DFT results

| Crystal | Space group | Case | Method | Result | experimental value |
|---|---|---|---|---|---|
| ordered AlP0.5As0.25Sb0.25 | P-42m, No. 111 | uniaxial strain ε = -3.6% along [110] | GGA-PBE | lattice parameter a 5.639 Å; cell length c 5.839 Å; calculated density 3.280 g/cm3; mean nearest-neighbour distance 2.436 Å; d_min(Al–first shell) 2.397 Å; longest Al bond length in the first coordination shell 2.602 Å | - |
| AgGaOS | P3m1, No. 156 | under 5 GPa pressure | GGA-PBEsol | lattice parameter a 3.260 Å; cell length c 6.696 Å; calculated density 6.080 g/cm3; mean nearest-neighbour distance 2.108 Å; d_min(Ag–first shell) 2.278 Å; longest Ag bond length in the first coordination shell 2.480 Å | - |
| TaSi5C5Sn | P3, No. 143 | - | GGA-PBE | lattice parameter a 5.817 Å; cell length c 5.091 Å; calculated density 5.567 g/cm3; mean nearest-neighbour distance 1.996 Å; d_min(Ta–first shell) 2.507 Å; longest Ta bond length in the first coordination shell 2.591 Å | - |
| PtNi7Si8 | Cm, No. 8 | under 7.5 GPa pressure | GGA-PBE | lattice parameter a 11.22 Å; unit-cell parameter b 6.654 Å; cell length c 5.203 Å; calculated density 7.102 g/cm3; mean nearest-neighbour distance 2.278 Å; d_min(Si–first shell) 2.249 Å | - |
| ordered Ge0.5Sn0.5S0.5Te0.5 | P4/mmm, No. 123 | under 4 GPa pressure | r2SCAN meta-GGA | lattice parameter a 4.152 Å; cell length c 5.716 Å; calculated density 5.913 g/cm3; mean nearest-neighbour distance 2.858 Å; d_min(Sn–first shell) 2.858 Å; longest Sn bond length in the first coordination shell 2.936 Å | - |
| FeNiGeSi | P21, No. 4 | - | GGA-PBE | lattice parameter a 4.545 Å; unit-cell parameter b 4.595 Å; cell length c 4.566 Å; calculated density 7.498 g/cm3; mean nearest-neighbour distance 2.344 Å; β (conventional cell) 91.10 ° | - |
| Al2PAs | P-4m2 | +1% uniaxial strain along [110] | GGA-PBEsol | lattice parameter a 3.957 Å; cell length c 11.10 Å; calculated density 3.055 g/cm3; mean nearest-neighbour distance 2.409 Å; d_min(P–first shell) 2.387 Å; longest P bond length in the first coordination shell 2.388 Å | - |
| 1T-HfSe2 | P-3m1 | - | PBE+D3(BJ) | lattice parameter a 3.716 Å; cell length c 6.066 Å; calculated density 7.702 g/cm3; mean nearest-neighbour distance 2.669 Å; d_min(Hf–first shell) 2.669 Å; longest Hf bond length in the first coordination shell 2.669 Å | a = 3.748 Å (CdI2 type), density = 7.46 g/cm³ |
| Ge2SbScTe5 | P3m1, No. 156 | +2.4% equibiaxial strain in (0001) | rVV10 | lattice parameter a 4.369 Å; cell length c 16.86 Å; calculated density 5.660 g/cm3; mean nearest-neighbour distance 2.978 Å; d_min(Te–first shell) 2.939 Å; longest Te bond length in the first coordination shell 3.196 Å | - |
| Ge2SSe | Pmn21 | - | rev-vdW-DF2 | lattice parameter a 3.785 Å; unit-cell parameter b 21.62 Å; cell length c 4.366 Å; calculated density 4.766 g/cm3; mean nearest-neighbour distance 2.501 Å; d_min(Ge–first shell) 2.442 Å | - |
| ordered Ba0.5Sr0.5TiO3 | P4/mmm, No. 123 | - | GGA-PBE | lattice parameter a 3.988 Å; cell length c 7.972 Å; calculated density 5.456 g/cm3; mean nearest-neighbour distance 2.146 Å; d_min(O–first shell) 1.951 Å; longest O bond length in the first coordination shell 2.035 Å | - |
| B2 TiPt | Pm-3m, No. 221 | - | GGA-PBEsol | lattice parameter a 3.139 Å; calculated density 13.04 g/cm3; mean nearest-neighbour distance 2.718 Å; d_min(Pt–first shell) 2.718 Å; longest Pt bond length in the first coordination shell 2.718 Å | a = 3.192 Å (diffraction) |
| ordered Ni2Ge0.5Si0.5 | P-6m2, No. 187 | under 9 GPa pressure | GGA-PBE | lattice parameter a 3.921 Å; cell length c 4.957 Å; calculated density 8.442 g/cm3; mean nearest-neighbour distance 2.321 Å; d_min(Ge–first shell) 2.264 Å; longest Ge bond length in the first coordination shell 2.591 Å | - |
| GeSc2Se2Te2 | I-4m2, No. 119 | - | r2SCAN meta-GGA | lattice parameter a 5.779 Å; cell length c 10.99 Å; calculated density 5.211 g/cm3; mean nearest-neighbour distance 2.780 Å | - |
| ordered CoNiSi0.5Ge0.5 | P-6m2, No. 187 | under 4 GPa pressure | GGA-PBE | lattice parameter a 3.940 Å; cell length c 4.952 Å; calculated density 8.381 g/cm3; mean nearest-neighbour distance 2.328 Å | - |
| LiFe6Ge4 | R-3m, No. 166 | +0.75% equibiaxial strain in (0001) | GGA-PBEsol | lattice parameter a 4.997 Å; cell length c 19.06 Å; calculated density 7.645 g/cm3; mean nearest-neighbour distance 2.430 Å; d_min(Li–first shell) 2.421 Å; longest Li bond length in the first coordination shell 2.421 Å | unstrained LiFe6Ge4 (monoclinic, C2/m): density = 7.1 g/cm³ (directly measured, not X-ray density); unstrained LiFe6Ge4 (R-3m): a = 5.052, c = 19.675 Å (powder X-ray diffraction) |